DFT results

At the HSE06 level, ordered Ba₁.₅Sr₁.₅ScIrO₆ (R32, no. 155) shows a calculated minimum direct band gap of 3.67 eV and a calculated band gap including spin-orbit coupling of 3.51 eV. At the HSE06 level, Cu3MoAsSe3 (Pma2) shows a calculated minimum direct band gap of 1.27 eV and a calculated band gap including spin-orbit coupling of 1.19 eV. According to HSE06, BaSr₂Mg₆N₆ (P-31m, no. 162) has a calculated minimum direct band gap of 2.79 eV and a calculated band gap including spin-orbit coupling of 2.63 eV. At the HSE06 level, La₃CuO₂S₃ (Pnma, no. 62) shows a calculated minimum direct band gap of 1.83 eV and a calculated band gap including spin-orbit coupling of 1.82 eV. At the r2SCANh level, TaCoSi (F-43m, no. 216) shows a calculated minimum direct band gap of 2.41 eV, a calculated band gap including spin-orbit coupling of 1.77 eV, a density ρ of 10.27 g cm⁻³ and an energy above the convex hull of competing phases of 54 meV per atom. At the HSE06 level, Zn₂PtO₄ (Cmm2, no. 35) shows a calculated minimum direct band gap of 2.64 eV, a calculated band gap including spin-orbit coupling of 2.68 eV, a density ρ of 8.26 g cm⁻³ and an energy above the convex hull of competing phases of 27 meV per atom. According to HSE06, CsLi₃MgTe₃ (Cmme, no. 67) has a calculated minimum direct band gap of 2.96 eV and a calculated band gap including spin-orbit coupling of 2.71 eV. At the HSE06 level, KGa₁₁O₁₇ (P6₃/mmc, no. 194) shows a calculated minimum direct band gap of 4.37 eV. According to HSE06, AlGeP (P3m1, no. 156) has a calculated minimum direct band gap of 1.78 eV. According to HSE06, Y₂FeTiO₆ (P2₁/c, no. 14) has a calculated minimum direct band gap of 2.60 eV and a calculated band gap including spin-orbit coupling of 2.45 eV. In experiments on GeS (layered orthorhombic, Pnma), the smallest direct gap is 1.66 eV (nanostructure, 300 K, photoluminescence). In experiments on GeS (orthorhombic layered, Pnma), the band gap is 1.69 eV (80 K, optical absorption). At the HSE06 level, GeS (Pnma) shows a calculated minimum direct band gap of 1.16 eV and a calculated band gap including spin-orbit coupling of 1.06 eV. According to HSE06, Ge3Sb2O9 (P63/m) has a calculated minimum direct band gap of 4.85 eV. At the HSE06 level, TlAlTiGeO₆ (C2, no. 5) shows a calculated minimum direct band gap of 5.55 eV and a calculated band gap including spin-orbit coupling of 5.30 eV. According to r2SCAN+rVV10, Li₄ThBi₂Te (R-3m, no. 166) has a calculated minimum direct band gap of 1.44 eV. At the HSE06 level, CuMg₃AlTe₅ (P1, no. 1) shows a calculated minimum direct band gap of 2.67 eV. At the HSE06 level, Li₂MgNi₃O₈ (P6₃mc, no. 186) shows a calculated minimum direct band gap of 2.75 eV. In experiments on BPO4 (I-4), the density is 2.807 g/cm³ (tetragonal, X-ray density, hydrothermally grown). According to HSE06, cristobalite-type boron phosphate (I-4, no. 82) has a calculated minimum direct band gap of 9.62 eV, a density ρ of 2.73 g cm⁻³ and an energy above the convex hull of competing phases of -195 meV per atom. Experimentally, Cd0.8Zn0.2O (alloy, Fm-3m) has an optical gap of 2.52 eV (film, Optical gap). At the HSE06 level, ordered Cd₀.₈Zn₀.₂O (Cmc2₁, no. 36) shows a calculated minimum direct band gap of 0.98 eV and a calculated band gap including spin-orbit coupling of 0.93 eV. According to HSE06, CuInI₄ (I-4, no. 82) has a calculated minimum direct band gap of 2.78 eV, a calculated band gap including spin-orbit coupling of 2.55 eV, a density ρ of 4.40 g cm⁻³ and an energy above the convex hull of competing phases of -28 meV per atom. As measured, MgSe (F-43m) has a band gap of 4.05 eV (zinc blende, 300 K). At the HSE06 level, zincblende magnesium selenide shows a calculated minimum direct band gap of 3.64 eV and a calculated band gap including spin-orbit coupling of 3.50 eV. At the HSE06 level, ScRhO3 (R-3) shows a calculated minimum direct band gap of 3.67 eV, a density ρ of 5.89 g cm⁻³ and an energy above the convex hull of competing phases of 51 meV per atom. According to r2SCAN, LiBaTeF (P4/nmm) has a calculated minimum direct band gap of 3.08 eV and a calculated band gap including spin-orbit coupling of 2.82 eV. At the HSE06 level, CdPtO₃ (Pnma, no. 62) shows a calculated minimum direct band gap of 1.95 eV and a calculated band gap including spin-orbit coupling of 1.96 eV. At the HSE06 level, SnBr₂F₂ (I4/mmm, no. 139) shows a calculated minimum direct band gap of 2.59 eV and a calculated band gap including spin-orbit coupling of 2.43 eV. At the HSE06 level, ZnSiN2 (I-42d) shows a calculated minimum direct band gap of 4.77 eV. At the HSE06 level, PbZn3S4 (I-42m) shows a calculated minimum direct band gap of 3.02 eV and a calculated band gap including spin-orbit coupling of 1.82 eV. At the HSE06 level, Cs₂ZnTe₂ (P-4m2, no. 115) shows a calculated minimum direct band gap of 1.29 eV. According to HSE06, K₃Mg₂Cl₇ (I4/mmm, no. 139) has a calculated minimum direct band gap of 6.59 eV. At the HSE06 level, SrCaBN2Cl (R3m) shows a calculated minimum direct band gap of 4.30 eV. At the HSE06 level, RbBa₂IO₆ (R-3, no. 148) shows a calculated minimum direct band gap of 5.02 eV and a calculated band gap including spin-orbit coupling of 4.66 eV. At the HSE06 level, BaCdSiTe₄ (Ama2, no. 40) shows a calculated minimum direct band gap of 1.64 eV and a calculated band gap including spin-orbit coupling of 1.36 eV. At the HSE06 level, Rb(HNO₃)₃(NO₃) (R3, no. 146) shows a calculated minimum direct band gap of 5.37 eV and a calculated band gap including spin-orbit coupling of 5.37 eV.